First-principles data

At the HSE06 level, double perovskite barium magnesium tungstate shows a cell volume per atom of 13 A^3/atom. Experimentally, it has a volume of 13.35 Å³/atom (diffraction). According to HSE06+D3, Hg3S2 [C2/c] has a cell volume per atom of 24 A^3/atom. According to PBE, In2WO4 [Fd-3m] has a crystallographic density Dx of 5.85 g/cm^3, a decomposition energy ΔEd (compound minus competing phases) of 82 meV atom⁻¹ and an atomization energy per atom of 5.18 eV atom⁻¹. At the r2SCAN+U level, Rb2NiPtF6 [P4/mmm] shows a cell volume per atom of 15 A^3/atom. At the r²SCAN level, Ca2H(BH4)3 [I-4m2] shows a magnetic moment of 0.0 μ_B/atom. At the HSEsol level, Rb2CuAs [Cmcm] shows a computed direct band gap of 1.70 eV, a crystallographic density Dx of 4.24 g/cm^3 and a decomposition energy ΔEd (compound minus competing phases) of -25 meV atom⁻¹. According to PBE, Ti4H3 [Pm-3m] has a crystallographic density Dx of 4.44 g/cm^3, a decomposition energy ΔEd (compound minus competing phases) of 61 meV atom⁻¹, an atomization energy per atom of 4.25 eV atom⁻¹ and a total density of states (TDOS) at EF of 1.23 per eV per atom. According to r²SCAN, Nb4Co7Ga4 [I-42m] has a formation energy of -0.3 eV atom⁻¹. At the r2SCAN+rVV10 level, TlLuS2 [R-3m] shows a crystallographic density Dx of 7.49 g/cm^3, a decomposition energy ΔEd (compound minus competing phases) of -44 meV atom⁻¹ and an atomization energy per atom of 4.96 eV atom⁻¹. At the r2SCAN+rVV10 level, SrSn2ICl5 [Ama2] shows a decomposition energy ΔEd (compound minus competing phases) of 15 meV atom⁻¹. According to r²SCAN, Y5Pt2Bi [I4/mcm] has a magnetic moment of 0.0 μ_B/atom. According to r2SCANh, Cu8B24S13 [P1] has a magnetic moment of 0.0 μ_B/atom. At the r²SCAN level, LiMnFe2O4 [I-4m2] shows a formation energy of -1.7 eV atom⁻¹. According to G0W0 from HSE06, perovskite potassium cobalt fluoride [Pm-3m] has a smallest same-spin direct gap from G0W0 on top of HSE06 of 7.71 eV, a spin splitting of the conduction band edge (HSE06+G0W0) of 0.00 eV, an Eg (G0W0/HSE06) of 7.67 eV and a valence band edge spin splitting (HSE06+G0W0) of 0.00 eV. According to DD-r2SCANH, sodium tetrafluoroborate [P-43m] has a difference between the lowest direct and fundamental band gaps (E_dir − Eg) in DD-r2SCANH of 0.43 eV. According to r2SCAN+U, iron orthosilicate [P21/m] has a crystallographic density Dx of 4.57 g/cm^3. As measured, Fe2SiO4 (fayalite, Pnma) has a density of 4.393 g/cm³ (at STP).